Simulation summary

compound, symmetry, functional, calculated Eg (direct) [eV], measured
Cs₂AgAuTe₂, P6̄m2, r2SCAN50, 2.655, -
NaGaGeO4, I-4, hybrid DFT (HSE06), 5.399, -
ZnIn2Se4, P-42m, GW (G0W0@r2SCAN), 2.028, "ZnIn2Se4 (alloy, I-42m): smallest direct gap = 1.82 eV"
LaGaSe2, P21/m, HSE12, 2.358, -